Simulation summary

| Compound | Space group | System | Theory | Remark | Result | experimental value |
|---|---|---|---|---|---|---|
| ordered Cd0.2Zn0.8O | I-4m2 | - | SevenNet-0 (machine-learned potential) | - | VRH shear modulus G 30.75 GPa; aggregate Young's modulus Y (VRH) 85.11 GPa; C11 182.0 GPa; C12 71.84 GPa; C13 112.6 GPa; C33 141.3 GPa | - |
| ordered Rb0.5K0.5H2N | Pm | uniaxial strain ∥ [100]: -0.75% | DFT (r2SCAN) | doubtful | direction-averaged hole mass mh (harmonic mean) 1.770 m_e | - |
| SrSnTi2Se6 | P4/mmm | at 6 GPa | revTPSS | doubtful | density of electronic states g(E) within roughly 0.2 eV on either side of the Fermi level 0.314 states/eV per atom | - |
| CSiO4 | C2221 | - | DFT (r2SCAN) | - | average volume per atom 10.1 Å3/atom | - |
| ordered AlTe0.5Se0.5 | R3m | - | DFT-LDA | - | average volume per atom 26.9 Å3/atom | - |
| ordered WSe1.25Te0.75 | Pm | - | rev-vdW-DF2 | - | average volume per atom 22.6 Å3/atom | - |
| rutile VO2 | - | +1.2% (001) biaxial strain | rev-vdW-DF2 | - | density of electronic states g(E) within roughly 0.2 eV on either side of the Fermi level 0.548 states/eV per atom; spin polarisation in the vicinity of the Fermi level 87.80 %; max. atomic spin moment ms 1.025 μ_B | - |
| anatase-type ZrO2 | I4_1/amd | -1% (001) biaxial strain | DFT (r2SCAN) | - | average volume per atom 14.3 Å3/atom | unstrained ZrO2 (P21/c): volume 11.70 Å³/atom (diffraction) |
| aluminum gallium oxide (AlGaO3) | R3c | uniaxial [0001] strain of +1%, laterally clamped | MACE-MPA-0+D3(BJ) (machine-learned potential) | - | strain energy 1.044 meV/atom; tension-positive uniaxial stress 3.635 GPa | - |
| GeSi5 | P3m1 | +1% (0001) biaxial strain | GFN1-xTB (tight binding) | - | conduction-band effective mass 0.32 m_e | - |
| wurtzite GaP | - | - | DFT (PBEsol) | - | ΔHf -0.38 eV/atom | GaP (F-43m): formation enthalpy -103 kJ/mol (from red phosphorus, at 298 K, by solution calorimetry in liquid tin) |
| PbSi4C3Ge2 | R3m | - | DFT (r2SCAN) | doubtful: it includes the strain energy of another functional's geometry | ΔHf 0.14 eV/atom | - |
| K2TaSbO6 | Fm-3m | P = 9 GPa | HSE06@PBE | - | theoretical bandgap energy 4.72 eV | - |
| zirconium phosphide (ZrP2) | Pnma | uniaxial strain ∥ [010]: -0.5% | DFT (PBEsol) | - | lattice constant a 6.428 Å; b-axis length 3.463 Å; c lattice constant 8.738 Å; mass density 5.231 g/cm³; average nearest-neighbor distance ⟨dNN⟩ 2.579 Å; distance from phosphorus to the closest atom in its first coordination shell 2.360 Å | ZrP2 (Pnma): a = 6.505, b = 3.517, c = 8.757 Å (diffraction, on the paper's own axes); unstrained ZrP2 (Pnma): density 5.098 g/cm³ (X-ray) |
| SnPtS4 | P2/m | +2% biaxial strain in the (100) plane, other dimensions held | r2SCAN+rVV10 | doubtful: it includes the strain energy of another functional's geometry | strain energy 9.252 meV/atom | - |
| low quartz (SiO2) | - | - | non-SCC DFTB (tight binding) | - | θD from the mean sound velocity 504.2 K | Debye temperature 602 K (hexagonal, from elastic constants, from elastic data) |